Within DFT-r2SCAN, trigonal Rb$_{2}$NiF$_{6}$ [P$\bar{3}$m1, trigonal] is found to have an E$_{f}$ of -2.48 eV/atom. Within DFT-PBE, NaHF2 [Pnma] (no spin) is found to have an E$_{f}$ of -2.21 eV/atom. Measurements on NaHF2 (R-3m) find a formation enthalpy of -920.1 kJ/mol (298.15 K, National Bureau of Standards evaluation of thermochemical data). Within r2SCAN+rVV10, CsLuMnSe3 [Cmcm] is found to have an E$_{f}$ of -1.66 eV/atom. cubic TaVOs$_{2}$ [Fm$\bar{3}$m, cubic] was studied in DFT-PBE, where its E$_{f}$ equals -0.19 eV/atom. Within DFT-PBE, CuMnSeBr [P4/nmm] is found to have an E$_{f}$ of -0.38 eV/atom. Within DFT-r2SCAN, orthorhombic SrLaTiO$_{4}$ [Cmcm, orthorhombic] is found to have an E$_{f}$ of -3.37 eV/atom. Within DFT-r2SCAN, AgIO3 [R-3] is found to have an E$_{f}$ of -0.25 eV/atom. In the lab, AgIO3 (Pca21) shows a formation enthalpy of -171.1 kJ/mol, or -0.3547 eV/atom (298 K). Within DFT-r2SCAN, orthorhombic K$_{3}$Bi$_{2}$O$_{2}$F$_{5}$ [Cmc2$_{1}$, orthorhombic] is found to have an E$_{f}$ of -2.38 eV/atom. orthorhombic LiYZrO$_{4}$ [Pbcm, orthorhombic] was studied in DFT-r2SCAN, where its E$_{f}$ equals -3.39 eV/atom. Within DFT-r2SCAN, InTaSe2 [P-6m2] is found to have an E$_{f}$ of -0.72 eV/atom. Within DFT-PBE, CeCo₄B₄ [No. 137] is found to have an E$_{f}$ of -0.47 eV/atom. Within r2SCAN+rVV10, monoclinic Pb$_{3}$O$_{4}$ [C2/m, monoclinic] is found to have an E$_{f}$ of -1.17 eV/atom. Experimentally, Pb3O4 (P42/mbc) has a formation enthalpy of -734.3 kJ/mol (298 K).